Within HISS, Zn3Cd2S2Te3(11-20) (R3m) (6.3 Å thick) is found to have a valence band maximum below the vacuum level of 6.22 eV. Within DFT (PBEsol), the (001) surface of K2IrCl2Br4 (C2/m) (11.7 Å film) is found to have a density of states within about 0.2 eV of the Fermi energy of 0.748 states/eV per atom, a DOS spin polarization near EF of -53.35 % and a largest atomic spin magnetic moment of 0.503 Bohr magnetons. A (311)-oriented surface of CrIr3 intermetallic (Pm-3m) (3.4 Å thick) was studied in r2SCAN meta-GGA (remark: doubtful), where its E_surf equals 3.02 J m-2. Within r2SCAN meta-GGA, Sb substituting for Nb (site 1 of 2) in Nb3CN2 (R32) (1 in 24) is found to have a substitution energy of 6.55 eV. Within r2SCAN+rVV10, Al2Ni10SeS3 (Amm2) is found to have a density of states within about 0.4 eV of the Fermi energy of 0.515 states/eV per atom and an E_mix (ref. Ni5AlSe2 and Ni5AlS2, both I4/mmm) of -0.712 meV atom⁻¹. B substituting for N (next to 3 Hf and 3 Zr) in Hf2Zr2VN5 (R-3m) (1 in 20) was studied in HSE06 hybrid DFT, where its total spin moment per cell equals 10.43 Bohr magnetons and its largest atomic spin magnetic moment equals 2.172 Bohr magnetons. A neutral Rh vacancy (site 3 of 3) in V3Rh5 (Amm2) (32-atom cell) was studied in LAK, where its density of states within about 0.4 eV of the Fermi energy equals 0.987 states/eV per atom. A (101)-oriented surface of CaY4Pt5 intermetallic (P4/mmm) (10.2 Å thick) was studied in r2SCAN meta-GGA, where its density of states within about 0.2 eV of the Fermi energy equals 0.541 states/eV per atom. Within r2SCAN meta-GGA, a neutral O interstitial in HfGeO4 (C2/c) (24-atom cell) is found to have a largest host-atom relaxation distance of 0.880 Å. A (001)-oriented surface of scandium hafnium nitride Sc2Hf2N3 (C2/m) (10.8 Å thick) was studied in r2SCAN+SOC, where its workfunction equals 3.04 eV. The (110) surface of RuPtNiAl3 (P4mm) (4.3 Å film) was studied in HSE06 hybrid DFT, where its density of states within about 0.2 eV of the Fermi energy equals 0.537 states/eV per atom. A sheet of ZrSe2 (P-6m2) (1 layer) was studied in HSE06+D3, where its valence band maximum below the vacuum level equals 6.95 eV. Experiment gives ZrSe2 (P-3m1) an ionisation energy of 6.12 eV (single crystal, (001) face, photoemission). Within DFT (PBEsol), a neutral vacancy on the Ag sublattice (site 1 of 5) in Au3Ag12In intermetallic (P4/mmm) (32-atom simulation cell) is found to have a density of states within about 0.4 eV of the Fermi energy of 0.282 states/eV per atom. Within r2SCAN meta-GGA, a (11-20)-oriented surface of HfTa2Nb2 intermetallic (R-3m) (11.7 Å thick) is found to have an E_surf of 2.23 J m-2. Pd4CuIn intermetallic (C2/m) was studied in HSE06 hybrid DFT, where its density of states within about 0.4 eV of the Fermi energy equals 0.283 states/eV per atom. AgNCO (P21/m) was studied in r2SCAN+D3(BJ), where its theoretical Eg equals 2.40 eV. A (100)-oriented surface of Co2NiAgAl4 intermetallic (Cmmm) (12.1 Å thick) was studied in r2SCAN meta-GGA, where its density of states within about 0.2 eV of the Fermi energy equals 0.465 states/eV per atom. Within rev-vdW-DF2, the tin nickel sulfide SnNi2S3 (P-3m1) is found to have a density of states within about 0.4 eV of the Fermi energy of 0.561 states/eV per atom and a DOS spin polarization near EF of 2.11 %. Within r2SCAN+rVV10, the rubidium lithium cobalt chloride Rb2LiCoCl6 (P-3m1) is found to have a mean atomic volume of 23.6 Å³ per atom. Within DFT (PBEsol), Co2NiAl intermetallic (I-4m2) is found to have a density of states within about 0.4 eV of the Fermi energy of 1.055 states/eV per atom, a DOS spin polarization near EF of -49.36 % and a largest atomic spin magnetic moment of 1.421 Bohr magnetons. A (010)-oriented surface of calcium phosphide CaP4 (P21/c) (10.3 Å thick) was studied in BLYP, where its electron affinity equals 3.37 eV. A nanosheet of InSb3S2Te4 (P1) (1L nanosheet) was studied in HSE06+D3(BJ), where its theoretical direct gap Eg,dir equals 1.372 eV and its directionally averaged hole effective mass (harmonic mean) equals 0.417 m_0. Si2S3Se (Cm) was studied in HSE06+D3, where its theoretical widest gap in the density of states around EF equals 3.737 eV and its theoretical ε(lowest unoccupied) − ε(highest occupied) equals 3.737 eV. wolframite-type TaGaO4(010) (P2/c) (11.2 Å thick) was studied in SevenNet-0+D3(BJ) (machine-learned potential), where its E_surf equals 1.51 J m-2. Within DD-RSH-CAM, LiNbO2 (P63/mmc) is found to have a theoretical widest gap in the density of states around EF of 2.573 eV and a theoretical ε(lowest unoccupied) − ε(highest occupied) of 2.573 eV. Within HSE06 hybrid DFT, a (100)-oriented surface of HfAg3 intermetallic (P4/nmm) (4.8 Å thick) is found to have a density of states within about 0.2 eV of the Fermi energy of 0.504 states/eV per atom. SnAg2BeTeS3 (P1) was studied in HSE06 hybrid DFT, where its mean atomic volume equals 23.3 Å³ per atom. Within r2SCAN+D3(BJ), a nanosheet of ordered GaSe0.5S0.5 (R3m) (1L nanosheet) is found to have a cleavage energy of 0.26 J m-2. Within HSE06 hybrid DFT, the (010) surface of Ca2GeS4 (Fddd) (12.1 Å film) is found to have a valence band maximum below the vacuum level of 6.77 eV. Within AM05, neutral O at an interstitial site in Ca2SiS4 (Ama2) (28-atom simulation cell) is found to have a theoretical widest gap in the density of states around EF of 2.567 eV and a theoretical ε(lowest unoccupied) − ε(highest occupied) of 2.567 eV. K incorporated on the Rb sublattice (4-fold site) in rubidium palladium oxide Rb2PdO2 (Cmc21) (substituted fraction x = 1/12) was studied in HSE06 hybrid DFT, where its substitution energy equals -0.22 eV. A (100)-oriented surface of rhodium germanide Rh5Ge3 (Pbam) (13.5 Å thick) was studied in optPBE-vdW, where its workfunction equals 4.69 eV.